Calculated properties

With MS1, we obtain for C6H6BrN in P21/m, No. 11 (at 1.5 GPa) (remark: doubtful) a hole mass (harmonic mean over directions) of 4.370 m_e.
With r²SCAN, we obtain for ZrRhGa in P-62m a density of 8.658 g/cm³, a mean distance to the nearest neighbour of 2.668 Å and a shortest distance from Rh to another atom of 2.581 Å.
With r²SCAN, we obtain for Au5NiSb in P4/mmm, No. 123 a formation energy of 0.11 eV/atom.
Calculations on V4W in R-3m, No. 166 with LDA yield a density of states within about 0.2 eV of the Fermi level of 1.440 states/eV per atom.
With PBEsol, we obtain for Pb4Fe3O8Br in P4/mmm, No. 123 (at 3 GPa) a density of states within about 0.4 eV of the Fermi level of 0.407 states/eV per atom, a spin polarisation near the Fermi level of -67.06 % and a largest spin moment on one atom of 3.498 μB. As measured, Pb4Fe3O8Br (P4/mmm) at ambient pressure has an ordered moment of 4.01 μB (for Fe, 10 K, neutron powder diffraction).
Calculations on Sr2AgHgBi2 in P3m1 (+0.75% biaxial strain in the (0001) plane) with MACE-MPA-0 (machine-learned potential) yield a volume of 32.2 Å³/atom.
With CHGNet 0.3.0 (machine-learned potential), we obtain for BaTiV2O8 in P-3m1, No. 164 (remark: without LO-TO splitting) a highest zone-center phonon of 879 cm-1.
Calculations on RhInCu2 in Pmm2, No. 25 with HSE06 yield a volume of 14.7 Å³/atom.
With PBEsol, we obtain for CsNaLiSb in P21/m, No. 11 (remark: doubtful) a static dielectric constant of 12.1.
Calculations on CrPtGa in P3m1 with MACE-MPA-0 (machine-learned potential) yield a formation energy of -0.26 eV/atom.
Calculations on B6As5Sb in Cm, No. 8 ((001) in-plane biaxial strain of +2%) with PBEsol yield a hole mass (harmonic mean over directions) of 0.228 m_e, an energy relative to the unstrained cell of 10.17 meV/atom and a mean in-plane stress, positive in tension of 5.556 GPa.
With rVV10, we obtain for C2H9N4O4As in Cc (remark: doubtful) a hole mass (harmonic mean over directions) of 4.291 m_e.